{"compound": "MgAl2S4", "space_group": "Fd-3m", "method": "HSEsol", "calculated minimum direct band gap [eV]": 3.45, "crystal density [g/cm3]": 2.66, "signed distance to the hull of all other phases (positive above) [meV atom⁻¹]": 7, "experimental value": "MgAl2S4 (Pnma): band gap 4.14 eV (single crystal, 300 K, optical energy gap)"}
{"compound": "La2MgBe2Si2O10", "space_group": "No. 14", "method": "DFT-r2SCAN", "calculated band gap E_g [eV]": 5.47}
{"compound": "NaCd2", "space_group": "No. 227", "method": "DFT-r2SCAN", "volume [Å^3/atom]": 24.5}
{"compound": "NdAsS", "space_group": "No. 62", "method": "DFT-PBE", "remark": "4f moments left out", "magnetic moment [μB/atom]": 0.00}